First-principles data

chalcopyrite-type LiPN$_{2}$ by HSE06@PBE -> theoretical minimum vertical band gap 5.949 eV
hexagonal diamond Si (No. 194) by GW (G₀W₀@PBE) -> theoretical minimum vertical band gap 1.641 eV [experimental value: Si (crystalline silicon, Fd-3m): smallest direct gap = 3.35 eV (E0' transition)]
AlBP$_{2}$ (No. 160) by DFT (PBEsol) -> theoretical minimum vertical band gap 1.452 eV
NaCl-type BaTe, -1.5% uniaxial strain along [110] by HSEsol -> theoretical minimum vertical band gap 2.525 eV
SiC (No. 156) by PBE0@PBE -> theoretical minimum vertical band gap 4.556 eV [experimental value: SiC (cubic, F-43m): smallest direct gap = 6.0 eV (300 K)]
GaAs, -2.4% uniaxial strain along [110] by HSE06@PBE -> theoretical minimum vertical band gap 1.057 eV [experimental value: unstrained GaAs (F-43m): band gap = 1.43 eV (bulk)]
CsAu (No. 221) by PBEsol+D3 -> theoretical minimum vertical band gap 1.148 eV
Ca3AsCl3 (Pm-3m) by DFT (PBEsol) -> theoretical minimum vertical band gap 1.663 eV
rhombohedral KNbO3 (R3m) by GW (G₀W₀@PBE) -> theoretical minimum vertical band gap 4.338 eV
MgZnO$_{2}$ (No. 123) by GW (G₀W₀@PBE) -> theoretical minimum vertical band gap 4.454 eV [experimental value: MgZnO2 (alloy, P63mc): band gap = 4.5 eV (film)]
beta-cristobalite SiO$_{2}$ (No. 122), -1% uniaxial strain along [001] by PBE0@PBE -> theoretical minimum vertical band gap 8.417 eV [experimental value: unstrained SiO2 (P42/mnm): optical gap = 8.75 eV (single crystal, 290 K, optical absorption threshold)]
KBr (Fm-3m), on the lattice of KCl by r2SCAN meta-GGA -> theoretical minimum vertical band gap 5.550 eV [experimental value: unstrained KBr (rock salt, Fm-3m): band gap = 7.4 eV (mostly low-temperature values)]
InAl$_{2}$P$_{3}$ (No. 119) by PBE0@PBE -> theoretical minimum vertical band gap 3.173 eV
Na$_{2}$HgO$_{2}$ (No. 139), at 7.5 GPa by DFT-LDA -> theoretical minimum vertical band gap 1.409 eV
galena (PbS) (No. 225), at 4.5 GPa by r2SCAN meta-GGA -> theoretical minimum vertical band gap 0.432 eV [experimental value: PbS (rocksalt, Fm-3m) at ambient pressure: smallest direct gap = 0.41 eV (300 K, direct)]
ScAl$_{2}$N$_{3}$ (No. 119) by r2SCAN meta-GGA -> theoretical minimum vertical band gap 2.964 eV